| Formula | Symmetry | Case | expt. | Method | Remark | Result |
|---|---|---|---|---|---|---|
| TiMoZrC | P63mc | - | - | DFT-LDA | - | density of states within about 0.2 eV of the Fermi level 1.135 states/eV per atom |
| Ti2NbRu3 | P4/mmm | - | - | DFT (r2SCAN) | - | density of states within about 0.2 eV of the Fermi level 0.479 states/eV per atom; Drude plasma energy (mean over directions) 4.109 eV; Drude plasma energy (in the basal plane) 4.629 eV; Drude plasma energy (along c) 2.793 eV; resistivity times mean free path, ρλ (mean over directions) 14.79 10⁻¹⁶ Ω m²; resistivity times mean free path, ρλ (in the basal plane) 12.12 10⁻¹⁶ Ω m² |
| B32 lithium aluminide | - | under uniaxial strain of +3% in the [111] direction, other dimensions fixed | - | DFT (PBE) | - | density of states within about 0.2 eV of the Fermi level 0.178 states/eV per atom; mean Fermi velocity 5.748 10⁵ m/s |
| osmium dioxide | P4$_2$/mnm | - | - | DFT-LDA | - | density of states within about 0.2 eV of the Fermi level 0.466 states/eV per atom |
| AgAl | P-6m2 | - | - | DFT (r2SCAN) | - | density of states within about 0.2 eV of the Fermi level 0.221 states/eV per atom; mean Fermi velocity 10.37 10⁵ m/s |
| Hf$_2$CP | R$\bar{3}$m | - | - | DFT (PBEsol) | - | density of states within about 0.2 eV of the Fermi level 0.300 states/eV per atom; mean Fermi velocity 6.970 10⁵ m/s; Drude plasma energy (mean over directions) 5.250 eV; Drude plasma energy (in the basal plane) 5.922 eV; Drude plasma energy (along c) 3.540 eV; resistivity times mean free path, ρλ (mean over directions) 12.84 10⁻¹⁶ Ω m² |
| Mo2RhPt | P4mm | - | - | DFT (PBEsol) | - | density of states within about 0.2 eV of the Fermi level 0.639 states/eV per atom; mean Fermi velocity 4.863 10⁵ m/s; shear modulus (Hill average) 103.2 GPa; Young's modulus (Hill average) 276.0 GPa; elastic constant C11 521.7 GPa; elastic constant C12 106.0 GPa |
| NbWGe4 | P4/mmm | on the lattice of VWGe4 | - | LDA (VWN) | - | density of states within about 0.2 eV of the Fermi level 0.283 states/eV per atom |
| purple gold (AuAl$_2$) | - | under biaxial strain of -0.8% in the (110) plane | - | WC | - | density of states within about 0.2 eV of the Fermi level 0.301 states/eV per atom; mean Fermi velocity 10.78 10⁵ m/s |
| VNbCN | R3m | - | - | PW91 | - | density of states within about 0.2 eV of the Fermi level 0.421 states/eV per atom; mean Fermi velocity 4.673 10⁵ m/s |
| B2 RuAl | Pm-3m | -0.8% uniaxial strain along [110] | - | DFT (r2SCAN) | - | density of states within about 0.2 eV of the Fermi level 0.743 states/eV per atom; mean Fermi velocity 5.879 10⁵ m/s; Drude plasma energy (mean over directions) 8.069 eV; resistivity times mean free path, ρλ (mean over directions) 5.528 10⁻¹⁶ Ω m²; energy relative to the unstrained cell 0.849 meV/atom; uniaxial stress, positive in tension -2.574 GPa |
| IrSn$_2$ | Fm$\bar{3}$m | - | - | DFT (r2SCAN) | - | density of states within about 0.2 eV of the Fermi level 0.399 states/eV per atom; Drude plasma energy (mean over directions) 5.984 eV; resistivity times mean free path, ρλ (mean over directions) 12.07 10⁻¹⁶ Ω m² |
| Hf$_3$SiN$_4$ | Pm$\bar{3}$m | - | - | DFT (PBEsol) | - | density of states within about 0.2 eV of the Fermi level 0.284 states/eV per atom; shear modulus (Hill average) 119.8 GPa; Young's modulus (Hill average) 308.7 GPa; elastic constant C11 507.1 GPa; elastic constant C12 110.8 GPa; elastic constant C44 84.52 GPa |
| CaZn$_2$Sb$_2$ | P$\bar{3}$m1 | under biaxial strain of +1% in the (0001) plane | - | DFT (r2SCAN) | doubtful | density of states within about 0.2 eV of the Fermi level 0.018 states/eV per atom |
| niobium metal | - | - | plasma energy 7.91 eV (from infrared Drude fit, optical), product of resistivity and mean free path 3.72 10⁻¹⁶ Ω m² (the material constant of Mayadas et al.) | DFT (PBE) | - | density of states within about 0.2 eV of the Fermi level 1.499 states/eV per atom; mean Fermi velocity 5.679 10⁵ m/s; Drude plasma energy (mean over directions) 9.363 eV; resistivity times mean free path, ρλ (mean over directions) 3.861 10⁻¹⁶ Ω m² |
| nickel carbide | P6$_3$22 | in the unit cell of Ni$_3$N | - | DFT (r2SCAN) | - | density of states within about 0.2 eV of the Fermi level 0.618 states/eV per atom |
| L12 ScAl3 | Pm-3m | -1.5% biaxial strain in the (110) plane | - | DFT (r2SCAN) | - | density of states within about 0.2 eV of the Fermi level 0.295 states/eV per atom; mean Fermi velocity 7.912 10⁵ m/s; Drude plasma energy (mean over directions) 5.974 eV; resistivity times mean free path, ρλ (mean over directions) 12.95 10⁻¹⁶ Ω m²; energy relative to the unstrained cell 5.454 meV/atom; mean in-plane stress, positive in tension -3.575 GPa |
| Lu | P63/mmc | - | - | DFT (r2SCAN) | - | density of states within about 0.2 eV of the Fermi level 1.649 states/eV per atom; mean Fermi velocity 3.021 10⁵ m/s; Drude plasma energy (mean over directions) 4.101 eV; Drude plasma energy (in the basal plane) 3.433 eV; Drude plasma energy (along c) 5.185 eV; resistivity times mean free path, ρλ (mean over directions) 10.18 10⁻¹⁶ Ω m² |
| Cu | Fm-3m | -1.6% biaxial strain in the (001) plane | unstrained Cu (Fm-3m): plasma energy 9.04 eV (unscreened Drude value), plasma energy 8.4 eV (300 K, infrared Drude fit), plasma energy 8.76 eV (Drude fit to optical data) | DFT (PBEsol) | - | density of states within about 0.2 eV of the Fermi level 0.297 states/eV per atom; mean Fermi velocity 10.89 10⁵ m/s; Drude plasma energy (mean over directions) 9.134 eV; Drude plasma energy (in the basal plane) 9.122 eV; Drude plasma energy (along c) 9.160 eV; resistivity times mean free path, ρλ (mean over directions) 6.452 10⁻¹⁶ Ω m² |
| TiRuCN | P3m1 | - | - | WC | - | density of states within about 0.2 eV of the Fermi level 0.403 states/eV per atom; mean Fermi velocity 3.701 10⁵ m/s |
| NiCl | Fm$\bar{3}$m | - | - | DFT-LDA | - | density of states within about 0.2 eV of the Fermi level 0.833 states/eV per atom; mean Fermi velocity 4.627 10⁵ m/s; largest spin moment on one atom 0.000 μB |
| Ta$_3$InC | Pm$\bar{3}$m | - | - | DFT (PBEsol) | - | density of states within about 0.2 eV of the Fermi level 1.355 states/eV per atom; shear modulus (Hill average) 8.53 GPa; Young's modulus (Hill average) 25.26 GPa; elastic constant C11 221.7 GPa; elastic constant C12 209.9 GPa; elastic constant C44 10.94 GPa |
| NbVMo | I4mm | - | NbVMo (alloy, Im-3m): shear modulus 61.1 GPa (Hill average of constants from in-situ neutron diffraction), Young's modulus 167.9 GPa (Hill average of constants from in-situ neutron diffraction) | DFT (r2SCAN) | - | density of states within about 0.2 eV of the Fermi level 0.978 states/eV per atom; mean Fermi velocity 4.399 10⁵ m/s; shear modulus (Hill average) 23.44 GPa; Young's modulus (Hill average) 67.75 GPa; elastic constant C11 327.0 GPa; elastic constant C12 147.5 GPa |
| titanium | P6/mmm | uniaxial [1$\bar{1}$00] strain of +0.5% | unstrained Ti (P63/mmc): plasma energy 2.52 eV (Drude fit by eye to infrared optical constants) | DFT (r2SCAN) | - | density of states within about 0.2 eV of the Fermi level 0.792 states/eV per atom; mean Fermi velocity 2.185 10⁵ m/s; Drude plasma energy (mean over directions) 2.684 eV; resistivity times mean free path, ρλ (mean over directions) 19.95 10⁻¹⁶ Ω m²; energy relative to the unstrained cell 0.219 meV/atom; uniaxial stress, positive in tension 0.877 GPa |
| AgZn | Fd$\bar{3}$m | in the unit cell of LiZn | - | DFT (r2SCAN) | - | density of states within about 0.2 eV of the Fermi level 0.220 states/eV per atom; mean Fermi velocity 15.25 10⁵ m/s |
| BaZn$_2$Si$_2$ | I4/mmm | in the unit cell of BaMg$_2$Si$_2$ | - | DFT-LDA | - | density of states within about 0.2 eV of the Fermi level 0.229 states/eV per atom |
| ZrVC$_2$ | R$\bar{3}$m | - | - | PW91 | - | density of states within about 0.2 eV of the Fermi level 0.438 states/eV per atom; mean Fermi velocity 4.046 10⁵ m/s |
| NiRuAl | P3m1 | - | - | DFT (PBEsol) | - | density of states within about 0.2 eV of the Fermi level 0.930 states/eV per atom; mean Fermi velocity 2.420 10⁵ m/s; shear modulus (Hill average) 94.58 GPa; Young's modulus (Hill average) 247.2 GPa; elastic constant C11 353.7 GPa; elastic constant C12 151.9 GPa |
| AlB2-type niobium diboride | P6/mmm | 8 GPa | - | LAK | - | density of states within about 0.2 eV of the Fermi level 0.327 states/eV per atom; mean Fermi velocity 8.690 10⁵ m/s |
| Cu$_3$Sn | Pm$\bar{3}$m | - | - | DFT (r2SCAN) | - | density of states within about 0.2 eV of the Fermi level 0.263 states/eV per atom; mean Fermi velocity 11.49 10⁵ m/s |
| Mo$_3$Cu | Pm$\bar{3}$m | - | - | vdW-DF2 | - | density of states within about 0.2 eV of the Fermi level 0.649 states/eV per atom; mean Fermi velocity 5.896 10⁵ m/s |
| Hf2CO | R3m | - | - | AM05 | - | density of states within about 0.2 eV of the Fermi level 0.341 states/eV per atom |